First-principles data

We ran r²SCAN+U on V<sub>3</sub>Mn<sub>2</sub>O<sub>8</sub> (R-3, rhombohedral) and found that its calculated least direct gap is 1.42 eV.
We ran r2SCAN on Cs3TaTe4 (P-42_1c, No. 114) and found that its magnetic moment is 0.00 μB per atom.
We ran r²SCAN+rVV10 on lithium hexafluoroarsenate (R-3, rhombohedral) and found that its formation energy is -2.63 eV per atom.
When vacancy-ordered double perovskite Rb2PtBr6 (Fm-3m) (gap: HSE06, wavelength: 589, thickness: 500) is calculated with r²SCAN+rVV10, the calculated Kane energy of the transition across the least direct gap is 0.00 eV.
We ran r2SCAN on AuAsO<sub>4</sub> (C2/c, monoclinic) and found that its formation energy is -0.81 eV per atom.
When Mo<sub>5</sub>K<sub>2</sub>O<sub>15</sub> (P2<sub>1</sub>/m, monoclinic) is calculated with r²SCAN+rVV10, the volume is 13.7 Å³ per atom.
We ran r2SCAN on BiPbZr<sub>6</sub> (P-4m2, tetragonal) and found that its density is 8.70 g/cm³, its energy above competing phases is 36 meV/atom, its cohesive energy is 5.16 eV/atom and its states at Fermi level is 1.30 per eV per atom.
We ran r2SCAN on LiYCu2P2 (P-3m1) and found that its density is 5.27 g/cm³, its energy above competing phases is -29 meV/atom, its cohesive energy is 4.28 eV/atom and its states at Fermi level is 0.05 per eV per atom.
When TbOCl (P4/nmm) is calculated with PBE, the density is 6.70 g/cm³ and the energy above competing phases is 33 meV/atom.
Experimentally, Si (Fd-3m) has a volume of 20.02 Å³/atom (300 K, diffraction). We ran LAK on silicon (I-42d, tetragonal) and found that its volume is 22.1 Å³ per atom.
When MnLi<sub>2</sub>O<sub>2</sub> (Immm, orthorhombic) is calculated with r²SCAN+rVV10, the calculated band gap is 1.16 eV.
When MnCaPF (P4/nmm, tetragonal) is calculated with r2SCAN, the volume is 16.3 Å³ per atom.
We ran AFQMC on the volume (against r²SCAN) on B1 barium telluride and found that its correction by AFQMC to the volume is -2.1 %.
We ran r2SCAN on Sc<sub>3</sub>Si<sub>5</sub> (P-62m, hexagonal) and found that its bulk modulus is 102 GPa.
We ran r2SCAN on tavorite lithium iron hydroxyphosphate and found that its formation energy is -2.06 eV per atom.
When La<sub>3</sub>Ca<sub>2</sub>Sb<sub>3</sub>As (P6<sub>3</sub>/mcm, hexagonal) is calculated with r2SCAN, the volume is 30.8 Å³ per atom.
We ran PBE on ErBi2O4Cl (P4/mmm, No. 123) (remark: 4f levels left out) and found that its calculated band gap is 1.49 eV.
When YC2 (I4/mmm) is measured, the band gap is 0 eV (CaC2 type (C11a), body-centred tetragonal, a metal, no gap). When CaC2-type yttrium dicarbide is calculated with r2SCAN, the calculated band gap is 0.00 eV.
When YbNi3Si2 (P6/mmm) is calculated with PBE, the density is 8.03 g/cm³, the cohesive energy is 4.83 eV/atom and the states at Fermi level is 1.16 per eV per atom.
We ran r²SCAN+rVV10 on RbCoCl3 (Pm-3m) and found that its volume is 23.0 Å³ per atom.
We ran r²SCAN+rVV10 on antimony sulfate (C2, monoclinic) and found that its magnetic moment is 0.00 μB per atom.
When BaTiN2 (I-42d, No. 122) is calculated with an optimally tuned hybrid (PBE-based), the tuned share of exact exchange at short range is 12.7 % and the spread of the Wannier function that it's tuned on is 2.25 Å².
We ran r²SCAN+rVV10 on Bi<sub>2</sub>Ag<sub>3</sub>Cs<sub>3</sub> (R-3m, rhombohedral) and found that its bulk modulus is 18 GPa.
We ran PBE on RbGd2F7 (R-3m) and found that its largest atomic moment is 6.78 μB, its magnetisation is 0.00 T and its lead of parallel spins over the best other order is 0.0 meV per magnetic atom.
When AgKC<sub>2</sub>O<sub>5</sub> (P1, triclinic) is calculated with r²SCANh, the calculated band gap is 4.18 eV.
When BeSrO<sub>2</sub> (I-42d, tetragonal) is calculated with DD-r²SCANH with spin-orbit coupling, the excess of the least direct gap over the band gap by DD-r2SCANH is 0.16 eV.
When BaLiAs<sub>7</sub> (Ama2, orthorhombic) is calculated with r²SCAN+rVV10, the calculated band gap is 1.04 eV.
We ran PBE on Ta<sub>3</sub>B<sub>7</sub> (C2/m, monoclinic) and found that its magnetic moment is 0.00 μB per atom.
We ran r2SCAN on Li2Mn3B2O7 (Cc) and found that its lead of parallel spins over the best other order is -173 meV per magnetic atom.
When SnCs<sub>2</sub>Te<sub>3</sub> (Cmcm, orthorhombic) is calculated with PBE, the volume is 54.2 Å³ per atom.
When BiHgO2Br (Pbcn) (start: r²SCAN) is calculated with GW (G₀W₀@r²SCAN), the calculated band gap is 3.08 eV.
When FeHfP<sub>2</sub>O<sub>8</sub> (C2/m, monoclinic) is calculated with r²SCAN+U, the formation energy is -2.75 eV per atom.